At the DFT-r2SCAN level, a (120)-oriented surface of zinc hafnium nitride (ZnHfN2) in Pna21, no. 33 shows a surface formation energy of 1.83 J/m2. According to r2SCAN+U, cesium nickel oxide (CsNiO2) in I-42d, no. 122 has a maximum on-site magnetic moment of 1.79 Bohr magnetons, a magnetic polarization J of 0.00 T and a ferromagnetic stabilization energy relative to the lowest competing magnetic order of -279 meV per magnetic atom. At the DFT-PBEsol level, strontium gallium thorium nitride (SrGa4ThN6) in Cm, no. 8 shows a bulk modulus of 142 GPa. At the DFT-r2SCAN level, CoGaAl intermetallic in Pnma, no. 62 shows a total magnetic moment per atom of 0.00 μ_B/atom. At the optB86b-vdW level, cesium neodymium copper telluride (CsNdCuTe3) in Cmc21, no. 36 shows a D_calc of 5.96 g/cm3, an energy above the convex hull of competing phases of 47 meV atom⁻¹ and an electronic density of states at the Fermi level N(E_F) of 0.50 per eV per atom. At the DFT-r2SCAN level, Re2Mn3Be intermetallic in Cmcm, no. 63 shows a formation energy of 0.00 eV per atom. At the DFT-r2SCAN level, thallium lutetium oxide (TlLuO2) in R-3m, no. 166 shows a theoretical Kane energy parameter of the lowest vertical band-to-band transition of 1.42 eV. In the lab, FeBe2 (P63/mmc) shows a net moment of 0.647 μB/atom (at 5 K, by magnetisation measurements). At the DFT-r2SCAN level, FeBe2 intermetallic in Fd-3m, no. 227 shows a maximum on-site magnetic moment of 2.42 Bohr magnetons, a magnetic polarization J of 0.96 T, a magnitude of the spin polarisation of the Fermi-level density of states of 35 % and a ferromagnetic stabilization energy relative to the lowest competing magnetic order of 108 meV per magnetic atom.